Simulation summary

the cesium sodium gallium fluoride Cs2NaGaF6 (Fm-3m) was studied in HSE06, where its computed minimum direct band gap equals 8.412 eV.

Within LDA, CaNi3Al2 intermetallic (P6/mmm) (under 8 GPa pressure) (remark: without LO-TO splitting) is found to have a top zone-centre optical mode of 446 cm^-1.

Within PBEsol, CsRbLa2O4 (P-6m2) (-1.5% biaxial strain in the (0001) plane) is found to have a V/N of 19 Å3/atom.

In4P2AsSb (P3m1) ((0001)-plane biaxial strain: -2%) was studied in PBEsol, where its strain energy Es equals 8.423 meV per atom and its mean biaxial stress (tension positive) equals -2.420 GPa.

Within r2SCAN, Ni4Au intermetallic (C2/m) (lattice parameters set to Pt4Au values) (remark: without LO-TO splitting) is found to have a top zone-centre optical mode of 212 cm^-1.

Within PET-MAD-S 1.6+D3(BJ) (machine-learned potential), SbGaF6 (R-3) (remark: without LO-TO splitting) is found to have a top zone-centre optical mode of 551 cm^-1.

La3FeBi intermetallic (R3m) ((0001)-plane biaxial strain: -2%) was studied in LDA, where its V/N equals 27 Å3/atom.

Within r²SCAN+D3(BJ)+SOC, LuIr intermetallic (P63/mmc) (-2.4% uniaxial strain parallel to [0001]) is found to have a V/N of 21 Å3/atom. As measured, unstrained LuIr (Pm-3m) has a volume of 18.50 Å³/atom (diffraction).

Within PBEsol, the yttrium titanium niobium germanide YTiNb2Ge2 (P4mm) (lattice parameters set to YScNb2Ge2 values) is found to have a c-axis resistivity–mean free path product of 20.75 10⁻¹⁶ Ω m².

Within PET-OMAD-S (machine-learned potential), AgO (P42/mmc) is found to have a V/N of 14 Å3/atom. Measurements on AgO (C2/c) find a volume of 13.33 Å³/atom (diffraction).

Within PBEsol, TaNb3Mo4 intermetallic (Pmmm) (remark: without LO-TO splitting) is found to have a top zone-centre optical mode of 256 cm^-1.

Ga3AlPSb3 (Cm) (-1% biaxial strain in the (010) plane) was studied in PBEsol, where its lowest optical phonon frequency at Γ (imaginary shown as negative) equals 43.95 cm^-1.

Mg2SeTe (P4/mmm) was studied in N12, where its V/N equals 23 Å3/atom.

Within PBEsol+D3(BJ)-ATM, the magnesium gallium sulfide MgGa2S4 (P-42m) is found to have a me* of 0.24 m₀.

WRuIr2 intermetallic (I-4m2) was studied in PBEsol, where its lowest optical phonon frequency at Γ (imaginary shown as negative) equals 120.3 cm^-1.

Within HSE06, BaCu2As2 (P4/mmm) is found to have a V/N of 21 Å3/atom.

Within LDA, the silver nickel phosphide AgNiP (I4/mmm) is found to have an E_f of -0.1 eV per atom.

AlIn3AsSb3 (Cm) was studied in r²SCAN+SOC, where its computed band-gap energy equals 0.0 eV.

Within rigid-ion Morse (force field), ilmenite-type SnMnO3 (remark: not the ground state) is found to have a V/N of 12 Å3/atom. In the lab, it shows a volume of 12.02 Å³/atom (diffraction).

D022-MgAl3 (I4/mmm) was studied in PET-OMat-S (machine-learned potential) (remark: without LO-TO splitting), where its top zone-centre optical mode equals 292 cm^-1.

La2Al2Se3S (Pm) was studied in PET-OMat-S (machine-learned potential), where its GH equals 34.38 GPa, its VRH Young's modulus equals 85.15 GPa, its highest zone-center phonon frequency of the computed cell equals 329.5 cm^-1, its Poisson's ratio (Hill) equals 0.238, its longitudinal sound velocity vl (polycrystalline) equals 4.375 km s⁻¹ and its transverse elastic wave velocity in the polycrystal equals 2.564 km s⁻¹.

Within r2SCAN, the magnesium carbide MgC2 (P42/mnm) ((110)-plane biaxial strain: +1.6%) is found to have a V/N of 13 Å3/atom.

Within HSE06, ScRb2O6Cl (Fm-3m) is found to have a density ρ of 4.918 g/cm³, a mean nearest-neighbour distance of 1.953 Å, a length of lattice vector a of 7.770 Å and an average of the 3 shortest interatomic distances from the Rb site of 2.759 Å.

NbTa2AsP2 (Amm2) was studied in r2SCAN, where its V/N equals 16 Å3/atom.

Within OFR2, SrPb2Bi intermetallic (P4/mmm) ((110)-plane biaxial strain: +1.6%) is found to have a mean Fermi speed of 6.273 10⁵ m/s, a strain energy Es of 3.498 meV per atom and a mean biaxial stress (tension positive) of 1.262 GPa.

the zinc indium gallium sulfide ZnInGaS4 (I-4) was studied in SOGGA, where its harmonic average of the effective mass of holes over crystal directions equals 0.401 m₀.

Within r2SCAN, MgCd2O3 (P-3m1) (-0.75% biaxial strain in the (0001) plane) is found to have a lowest optical phonon frequency at Γ (imaginary shown as negative) of 98.54 cm^-1, an isotropic average of the lattice thermal conductivity tensor at 300 K of 6.852 W/(m·K), a lattice thermal conductivity perpendicular to the c axis at 300 K of 7.019 W/(m·K), a lattice thermal conductivity κL along c at 300 K of 6.517 W/(m·K) and an isotropic average of the lattice thermal conductivity tensor at 300 K in the absence of isotopic disorder of 6.987 W/(m·K).

ZrPd5 intermetallic (Cmmm) was studied in vdW-DF3-opt2, where its V/N equals 16 Å3/atom.

Within HSE06, B2NAs (P-4m2) (+0.8% uniaxial strain parallel to [001]) is found to have a length of lattice vector a of 2.966 Å, a c-axis length of 4.301 Å, a density ρ of 4.850 g/cm³, a mean nearest-neighbour distance of 1.774 Å, a shortest N nearest-neighbour distance of 1.706 Å and a longest N–neighbour distance in the first coordination sphere of 1.706 Å.

the lithium silver bismuth sulfide Li2AgBiS4 (I-42m) was studied in DD-RSH-CAM, where its computed band-gap energy equals 1.5 eV.

Mg3HgS4 (Cmmm) was studied in r2SCAN, where its V/N equals 19 Å3/atom.

Within vdW-DF, the zirconium niobium tungsten nitride ZrNbWN3 (P-3m1) is found to have a computed band-gap energy of 0.0 eV.